Ti4VC5 (C2/m)
functional: r2SCAN
theoretical bandgap energy: 0.00 eV

Be2B2O5 (Cc, monoclinic)
functional: DD-r2SCANH
theoretical bandgap energy: 10.66 eV

ZnGeTeO6 (P312, trigonal)
functional: r2SCAN
theoretical bandgap energy: 2.70 eV

GaIn3Ba2P4 (P3m1, trigonal)
functional: HSE06
theoretical bandgap energy: 0.59 eV

Ga4ZnP4S (R3m, rhombohedral)
functional: HSE06
theoretical bandgap energy: 2.24 eV

aluminum orthoniobate (I41md, tetragonal)
functional: r2SCAN
theoretical bandgap energy: 2.58 eV

delafossite silver aluminium oxide (R-3m, rhombohedral)
functional: HSE06
theoretical bandgap energy: 2.80 eV
experiment: band gap 3.2 eV (3-layer polytype, powder, diffuse reflectance)

nitrosyl fluoroborate (P212121, orthorhombic)
functional: HSE06
theoretical bandgap energy: 5.09 eV

ZnCoS2 (R3m)
functional: HSE06
theoretical bandgap energy: 2.73 eV

Al2GaZn (P4/mmm, tetragonal)
functional: r2SCAN+rVV10
theoretical bandgap energy: 0.00 eV

ScGeSbTe4 (P21/m, monoclinic)
functional: HSE06
theoretical bandgap energy: 0.77 eV

CdSn2O5 (C2/c)
functional: G0W0 with spin-orbit coupling
theoretical bandgap energy: 2.73 eV

Nb2CdTl4O8 (P-4, tetragonal)
functional: HSE06
theoretical bandgap energy: 2.73 eV

ZnN4H8Cl2 (C2/m)
functional: HSE06
theoretical bandgap energy: 6.38 eV

MoNbLiO6 (P-421m, tetragonal)
functional: r2SCANh
theoretical bandgap energy: 3.30 eV

In2AuAgTe2Se2 (C2, monoclinic)
functional: r2SCAN+rVV10
theoretical bandgap energy: 0.00 eV

Li2GeSe3 (Pmmn, orthorhombic)
functional: r2SCAN
theoretical bandgap energy: 0.73 eV

NbSm3O7 (P21/c, monoclinic)
functional: r2SCAN
remark: 4f levels left out
theoretical bandgap energy: 3.57 eV

Ag3IO6 (C2/m)
functional: HSE06
theoretical bandgap energy: 0.00 eV

Hg5CuCsAs4Se12 (I-4, tetragonal)
functional: r2SCAN+rVV10
theoretical bandgap energy: 1.23 eV

Re2TlKO8 (P-1, triclinic)
functional: HSE06
theoretical bandgap energy: 4.21 eV

GaLi2GeO3N (Pmn21, orthorhombic)
functional: HSE06
theoretical bandgap energy: 3.38 eV

Ga3AgSbAsS2 (Pmc21, orthorhombic)
functional: HSE06
theoretical bandgap energy: 0.62 eV

Co2Ti10N5I3 (P-4m2)
functional: PBEsol
theoretical bandgap energy: 0.00 eV